{"compound": "tetragonal Cu6PtNi", "space_group": "I4mm, tetragonal", "system": "superlattice, 1/1 stacking", "method": "r2SCAN", "optical reflectance for 589 nm light [%]": 65.62, "n at 589 nm": 2.196, "extinction coefficient at 589 nm": 3.916, "n at 193 nm": 1.214, "extinction coefficient at 193 nm": 1.827}
{"compound": "VCo2Si3", "space_group": "R3m", "method": "r2SCAN", "atomic volume [Å³/atom]": 13}
{"compound": "orthorhombic WVBC", "space_group": "Pmm2, orthorhombic", "system": "superlattice, 2/2 stacking", "method": "SCAN", "density of electronic states g(E) within roughly 0.4 eV on either side of the Fermi level [states/eV per atom]": 0.442}
{"compound": "monoclinic Fe4Sc4Si3Ge", "space_group": "Pm, monoclinic", "method": "r2SCAN", "conventional unit cell angle β [degrees]": 90.59}
{"compound": "Cu5Pt5InPb", "space_group": "Pmm2", "system": "2 + 2 superlattice", "method": "HSE06", "calculated energy gap [eV]": 0.0}
{"compound": "tetragonal Ga2ZnCu4Mn", "space_group": "P4/mmm, tetragonal", "method": "MACE-MPA-0 (machine-learned potential)", "atomic volume [Å³/atom]": 13}
{"compound": "hexagonal AuMgB4", "space_group": "P6/mmm, hexagonal", "system": "superlattice, 2/2 stacking", "method": "WC", "formation energy [eV/atom]": 0.3}
{"compound": "RbAgC2", "space_group": "P42/mmc", "method": "HSE06", "calculated energy gap [eV]": 3.8}
{"compound": "Rb2AgCuTe2", "space_group": "P-6m2", "method": "LDA", "remark": "doubtful: it includes the strain energy of another functional's geometry", "formation energy [eV/atom]": -0.5}
{"compound": "tetragonal SrBaOTe", "space_group": "P4/nmm, tetragonal", "system": "superlattice, 1/1 stacking", "method": "AM05", "calculated energy gap [eV]": 1.6}
{"compound": "monoclinic CoFeMn2", "space_group": "C2/m, monoclinic", "system": "superlattice, 2/2 stacking", "method": "PBEsol", "formation energy [eV/atom]": 0.0}
{"compound": "tetragonal Cu3Pd", "space_group": "I4/mmm, tetragonal", "method": "r2SCAN", "a-axis lattice constant [Å]": 3.710, "lattice parameter c [Å]": 7.203, "volumetric mass density [g/cm^3]": 9.952, "⟨d_NN⟩ [Å]": 2.585, "mean separation ⟨d⟩ between palladium and its 12 closest neighbors [Å]": 2.598}
{"compound": "ScGaNb2O8", "space_group": "P-1", "system": "2 + 2 superlattice", "method": "MACE-MPA-0 (machine-learned potential)", "formation energy [eV/atom]": -2.8}
{"compound": "monoclinic NiMnZr8", "space_group": "C2/m, monoclinic", "system": "superlattice, 1/1 stacking", "method": "r2SCAN", "mean separation ⟨d⟩ between manganese and its 8 closest neighbors [Å]": 2.756}
{"compound": "lutetium oxybromide", "system": "ultrathin sheet, 2L, parallel, top-layer Br over bottom-layer O", "method": "HISS+SOC", "electron affinity χ [eV]": 2.8}
{"compound": "trigonal In2As2TeSSe4", "space_group": "P3m1, trigonal", "system": "superlattice, 2/2 stacking", "method": "r2SCAN+rVV10", "formation energy [eV/atom]": -0.3}
{"compound": "triclinic GaAl2InAs2Sb2", "space_group": "P1, triclinic", "method": "EV93", "hole eff. mass (directional harmonic avg.) [m_0]": 0.165}
{"compound": "orthorhombic tin antimonide", "space_group": "Pmna, orthorhombic", "system": "superlattice, 4/4 stacking", "method": "HSE06", "atomic volume [Å³/atom]": 28, "experiment": "SnSb (Fm-3m): volume 28.79 Å³/atom (diffraction)"}
{"compound": "rhombohedral cesium tin iodide", "space_group": "R3m, rhombohedral", "method": "HSE06@PBE", "remark": "doubtful: the k-mesh, or the interpolation on it, may be too coarse", "calculated energy gap [eV]": 0.6}
{"compound": "triclinic Zn2SiGeP2Sb2", "space_group": "P1, triclinic", "system": "superlattice, 3/3 stacking", "method": "HSE06", "mean separation ⟨d⟩ between germanium and its 4 closest neighbors [Å]": 2.488}
{"compound": "MgCdZnHgSe4", "space_group": "Pmm2", "system": "1 + 1 superlattice", "method": "PET-OMAD-S (machine-learned potential)", "G_Hill [GPa]": 16.01, "polycrystalline Young's modulus (Hill) [GPa]": 43.53, "highest Γ-point phonon frequency of the simulation cell [1/cm]": 299.3, "isotropic Poisson ratio (VRH)": 0.360, "aggregate compressional wave velocity V_P [km/s]": 3.586, "aggregate shear-wave velocity V_S [km/s]": 1.679}
{"compound": "Ti2CuAl3", "space_group": "P-6m2", "method": "MACE-MPA-0 (machine-learned potential)", "G_Hill [GPa]": 78.00, "polycrystalline Young's modulus (Hill) [GPa]": 192.1, "highest Γ-point phonon frequency of the simulation cell [1/cm]": 445.0, "isotropic Poisson ratio (VRH)": 0.231, "aggregate compressional wave velocity V_P [km/s]": 7.112, "aggregate shear-wave velocity V_S [km/s]": 4.204}
{"compound": "TiRu3Al2", "space_group": "Cmmm", "method": "PET-MAD-S 1.6 (machine-learned potential)", "atomic volume [Å³/atom]": 14}
{"compound": "tetragonal In2Co", "space_group": "I4/mcm, tetragonal", "method": "PBEsol", "density of electronic states g(E) within roughly 0.4 eV on either side of the Fermi level [states/eV per atom]": 0.727, "G_Hill [GPa]": 46.84, "polycrystalline Young's modulus (Hill) [GPa]": 108.5, "C11 [GPa]": 135.8, "C12 [GPa]": 63.44, "C13 [GPa]": 10.86}
{"compound": "tetragonal Pt3TaMg2", "space_group": "P4/mmm, tetragonal", "method": "r2SCAN+SOC", "remark": "doubtful: it includes the strain energy of another functional's geometry", "formation energy [eV/atom]": -0.8}
{"compound": "rhombohedral cadmium cyanamide", "space_group": "R-3m, rhombohedral", "method": "r2SCAN", "atomic volume [Å³/atom]": 13, "experiment": "volume 13.10 Å³/atom (diffraction)"}
{"compound": "tetragonal AgKBr2", "space_group": "P4/mmm, tetragonal", "system": "superlattice, 1/1 stacking", "method": "LDA", "calculated energy gap [eV]": 0.8}
{"compound": "monoclinic Ir4SiGe", "space_group": "P21/c, monoclinic", "system": "superlattice, 2/2 stacking", "method": "PET-OMat-S (machine-learned potential)", "formation energy [eV/atom]": -0.3}
{"compound": "hexagonal InAu", "space_group": "P63/mmc, hexagonal", "method": "MS0", "density of electronic states g(E) within roughly 0.4 eV on either side of the Fermi level [states/eV per atom]": 0.422}
{"compound": "tetragonal CoMnN2", "space_group": "P-4m2, tetragonal", "system": "superlattice, 1/1 stacking", "method": "HSE06", "calculated energy gap [eV]": 0.0}
{"compound": "Ti3Sn", "space_group": "Cmcm", "method": "HISS+SOC", "density of electronic states g(E) within roughly 0.4 eV on either side of the Fermi level [states/eV per atom]": 0.675}
{"compound": "trigonal GaAl4Co4Ge", "space_group": "P-3m1, trigonal", "system": "superlattice, 1/1 stacking", "method": "r2SCAN", "formation energy [eV/atom]": -0.3}